First-principles data

At the r2SCAN level, KHo(SO4)2·H2O in P21/c shows a field gradient Vzz (K) of -0.97 ×10²¹ V/m², a field gradient's asymmetry (K) of 0.92, a quadrupole coupling size (K) of 1.41 MHz and a highest NQR line (K) of 0.800 MHz.
At the r2SCAN level, K2AgBiF6 in P21/c shows an electrons per atom (filled shells, Bi 6p) of 1.0, a band centre from the valence band top (filled shells, Bi 6p) of -5.25 eV, an electrons per atom (filled shells, F 2p) of 5.7 and a band centre from the valence band top (filled shells, F 2p) of -3.88 eV.
According to r2SCAN+rVV10, RbHgRuBr6 in P312 has an energy above hull of 65 meV/atom, a cohesive energy of 2.67 eV/atom, a density of 4.66 g/cm³ and a formation energy with spin-orbit coupling of -0.755 eV/atom.
At the r2SCAN+rVV10 level, NaIBr4 in C2/c shows a hole mass (at 8° from the normal to the ab plane) of 3.1 m_e, a hole mass (at 8° from a) of 10 m_e and a hole mass (along b) of 12 m_e.
According to r2SCAN shifted to the HSE06 gap, RbBeMnS3 in Cmcm has a refractive index at 589 nm (along a) of 3.26, a refractive index at 589 nm (along b) of 2.36 and a refractive index at 589 nm (along c) of 2.53.
According to r2SCAN, Sr2Pd3AlSi4 in P-4m2 has a width of hyperbolic range of 0.00 eV and a mean interband ε2 from 800 to 2500 nm of 34.
According to r2SCAN, Pd2RuO6 in P42/mnm has a formation energy of -0.71 eV/atom.
According to r2SCAN, HfNiZnAl in F-43m has a reflectance (450 nm) of 42 %, a reflectance (550 nm) of 41 %, a reflectance (633 nm) of 49 % and a reflectance (650 nm) of 50 %.
According to HSE06, RbNaAuH3 in P63/mmc has a calculated band gap of 2.81 eV.
At the r2SCAN level, LaRu2Zn2B in P4/mmm shows a resistivity times mean free path along worst axis of 22.2 ×10⁻¹⁶ Ω m².
According to r2SCAN, MnAgZn4 in P4/mmm has an absorption of a small sphere in water (400 to 700 nm) of 13 μm²/μm³ and an absorption of a small sphere in water (700 to 1350 nm) of 3.9 μm²/μm³.
According to r2SCAN, the 99Ru Mössbauer spectrum of CaRuBO5 in C2/c has an isomer shift against Ru metal (Ru) of 0.03 mm/s, a quadrupole coupling (Ru) of -0.72 mm/s, a field gradient Vzz (Ru) of -9.31 ×10²¹ V/m² and a field gradient's asymmetry (Ru) of 0.29.
According to r2SCAN, ScMgNiCu in F-43m has a colour CIELAB (L*) of 75, a colour CIELAB (a*) of 5, a colour CIELAB (b*) of 4 and a colour CIELAB (C*) of 6.
At the r2SCAN level, CaPr2B10O19 in C2 shows a distance to the next valence band of 0.00 eV.
At the r2SCAN level, SrAuIn in Pnma shows an elastic constant (C44) of 38.1 GPa, an elastic constant (C55) of 16.3 GPa and an elastic constant (C66) of 16.6 GPa.
According to r2SCAN, Zr2PtAl3 in R-3m has a states at the Fermi level of 0.29 per eV per atom.
At the r2SCAN+rVV10 level, CsTl(SeH)2 in I4/m shows a distance to the next valence band of 0.05 eV.
According to r2SCAN+rVV10 shifted to the HSE06 gap, Ag2MgP2S6 in C2/c has a refractive index at 589 nm (perpendicular to the ab plane) of 2.32, a refractive index at 589 nm (along b) of 2.67 and a refractive index at 589 nm (along a) of 2.68.
According to r2SCAN+rVV10, Cs3Bi2PuS6 in C2/m has a site moments (Pu) of 4.75 μB.
At the r2SCAN level, Cu2ZnAl2 in Pmmn (remark: metallic, and in good metals electrons carry most of the heat) shows a bulk over shear modulus of 1.87, a longitudinal sound speed of 5.87 km/s, a transverse sound speed of 3.28 km/s, a mean sound speed of 3.65 km/s, a Debye temperature of 447 K and a minimum lattice thermal conductivity of 1.2 W/(m K).
At the r2SCAN level, Li2U3O7(PO4)2 in I41/amd shows a nearest neighbours (P–O) of 1.54 Å, a nearest neighbours (U–O) of 1.77 Å and a nearest neighbours (Li–O) of 1.86 Å.
According to r2SCAN, DyCu4Al8 in I4/mmm has a shear modulus of 73.3 GPa, a Young's modulus of 181 GPa, a Poisson ratio of 0.24, a density of 5.41 g/cm³, a hydrostatic bulk modulus of 115 GPa and a universal anisotropy index of 0.03.
At the r2SCAN level, LiTlPaS3 in Cmcm shows an energy above hull of 15 meV/atom, a cohesive energy of 4.62 eV/atom, a density of 5.92 g/cm³ and a formation energy with spin-orbit coupling of -1.438 eV/atom.
According to r2SCAN, Sr3La3Sn4 in Amm2 (remark: metallic, and in good metals electrons carry most of the heat) has a bulk over shear modulus of 1.45, a longitudinal sound speed of 3.85 km/s, a transverse sound speed of 2.31 km/s, a mean sound speed of 2.55 km/s, a Debye temperature of 232 K and a minimum lattice thermal conductivity of 0.44 W/(m K).
At the r2SCAN+rVV10 level, C16H10Fe2N2O5S in P-1 shows a formation energy of -0.23 eV/atom.
According to r2SCAN, Zr9Pt11 in I4/m has a unscreened plasma energy of free electrons of 2.48 eV, a least unscreened plasma energy over polarisations of 2.34 eV, a lowest plasmon of 13.10 eV, a sunlight absorbed by an opaque piece of 44 %, a daylight through a 10 nm film of 29 % and a width of hyperbolic range of 0.00 eV.
At the r2SCAN level, Sc6PdTe2 in P-62m shows a mean Bader charge (Sc) of 1.19 e, a mean Bader charge (Pd) of -3.24 e and a mean Bader charge (Te) of -1.95 e.
According to r2SCAN, Ta4CN in C2/m has an interband ε2 (0.5 eV) of 26, an interband ε2 (0.75 eV) of 24, an interband ε2 (1 eV) of 24, an interband ε2 (1.25 eV) of 19, an interband ε2 (1.5 eV) of 20 and an interband ε2 (2 eV) of 20.
According to r2SCAN+U, Fe3SnV2(PO4)6 in P1 has a log moment slope with log volume of 0.11 and a hydrostatic bulk modulus of 149 GPa.
According to r2SCAN, NaCeO(AsO4) in C2/c has a formation energy of -2.40 eV/atom.
At the r2SCAN level, ilmenite LiNbO3 shows a field gradient Vzz (Li) of 0.051 ×10²¹ V/m², a field gradient's asymmetry (Li) of 0.00, a quadrupole coupling size (Li) of 0.050 MHz, a highest NQR line (Li) of 0.025 MHz, a field gradient Vzz (Nb) of 8.08 ×10²¹ V/m² and a field gradient's asymmetry (Nb) of 0.00. In experiments on LiNbO3 (R3c), the quadrupole coupling is 0.0552 MHz (for Li, for ⁷Li).
According to r2SCAN, CaNbRu2 in P4/mmm has a colour CIELAB (L*) of 79, a colour CIELAB (a*) of -6, a colour CIELAB (b*) of 6 and a colour CIELAB (C*) of 9.